PBEsol predicts that Li2Ga (space group Cmcm) (+1% biaxial strain in the (010) plane) has a cell volume per atom of 15.5 Å3/atom. Experimentally, unstrained Li2Ga (Cmcm) has a volume of 15.83 Å³/atom (diffraction).

PBE predicts that cubic HfPd5 (space group F-43m) has a cell volume per atom of 16.5 Å3/atom.

PET-OMat-S (machine-learned potential) gives LiCaGaP2 (space group I-4m2) a cell volume per atom of 18.7 Å3/atom.

SCAN predicts that tetragonal Al2GaAs3 (space group I-4m2) (+3% biaxial strain parallel to (110)) has a cell volume per atom of 23.5 Å3/atom.

PBEsol gives monoclinic AgCuAl3 (space group P2/m) (+1% axial strain in the [100] direction) a cell volume per atom of 16.2 Å3/atom.

GFN1-xTB (tight binding) gives 1T-WS2 (space group P-3m1) (at 1 GPa) a cell volume per atom of 16.0 Å3/atom. When WS2 (R3m) at ambient pressure is measured, the volume is 17.74 Å³/atom (diffraction).

PBEsol predicts that cubic ZrZn3 (space group Pm-3m) has a cell volume per atom of 16.1 Å3/atom.

WC predicts that tetragonal ordered AlP0.5Sb0.5 (space group P4/mmm) has a cell volume per atom of 19.8 Å3/atom.

PET-MAD-S 1.6 (machine-learned potential) predicts that orthorhombic ordered Sn0.5Ge0.5N (space group Ima2) has a cell volume per atom of 13.8 Å3/atom.

MACE-MPA-0 (machine-learned potential) predicts that orthorhombic CdIn2Se4 (space group Aem2) has a cell volume per atom of 30.6 Å3/atom.

PBE predicts that rock-salt ScN (space group Fm-3m) (+2.4% biaxial strain parallel to (001)) has a cell volume per atom of 11.8 Å3/atom. When unstrained ScN (Fm-3m) is measured, the volume is 10.94 Å³/atom (diffraction).

PBE+D3(BJ) gives rhombohedral PbZnSiS4 (space group R3m) (-1% biaxial strain parallel to (0001)) a cell volume per atom of 21.8 Å3/atom.

GFN1-xTB (tight binding) gives β-Ga2O3 (space group C2/m) (+3% uniaxial strain along [100]) a cell volume per atom of 11.3 Å3/atom. Experimentally, unstrained Ga2O3 (C2/m) has a volume of 10.44 Å³/atom (273 K, diffraction).

PET-OMAD-S (machine-learned potential) gives monoclinic Mg5ZnO6 (space group C2/m) (+1.2% biaxial strain parallel to (001)) a cell volume per atom of 9.6 Å3/atom.

PET-OMAD-S (machine-learned potential) gives trigonal Cs2CuGaCl6 (space group P-3m1) a cell volume per atom of 26.5 Å3/atom.

PBEsol+D3(BJ) gives mohite (Cu2SnS3) (+2.4% biaxial strain parallel to (001)) a cell volume per atom of 19.5 Å3/atom. When unstrained Cu2SnS3 (Cc) is measured, the volume is 20.11 Å³/atom (diffraction).

PET-OMAD-S (machine-learned potential) gives α-WSi2 a cell volume per atom of 13.4 Å3/atom. As measured, it has a volume of 13.48 Å³/atom (diffraction).

PET-OMAD-S (machine-learned potential) gives GaAlSb2 (space group Cm) (-1.6% uniaxial strain along [001]) a cell volume per atom of 28.6 Å3/atom.

LDA gives cubic HfS2 (space group Pa-3) a cell volume per atom of 19.5 Å3/atom.

PBE gives orthorhombic Nd2Mn5B4 (space group Pbam) a cell volume per atom of 12.0 Å3/atom.

Stillinger-Weber (force field) gives monoclinic ordered Cd0.5Hg0.5S (space group Cm) (+0.5% axial strain in the [100] direction) a cell volume per atom of 25.0 Å3/atom.

PBE predicts that rhombohedral ordered Sc0.25In0.25Ga0.5N (space group R3m) has a cell volume per atom of 11.0 Å3/atom.

MACE-MPA-0 (machine-learned potential) predicts that cubic AgPd2Sn (space group F-43m) has a cell volume per atom of 17.4 Å3/atom.

PBEsol gives orthorhombic NbCrN2 (space group Pmm2) (+2.4% axial strain in the [001] direction) a cell volume per atom of 9.4 Å3/atom.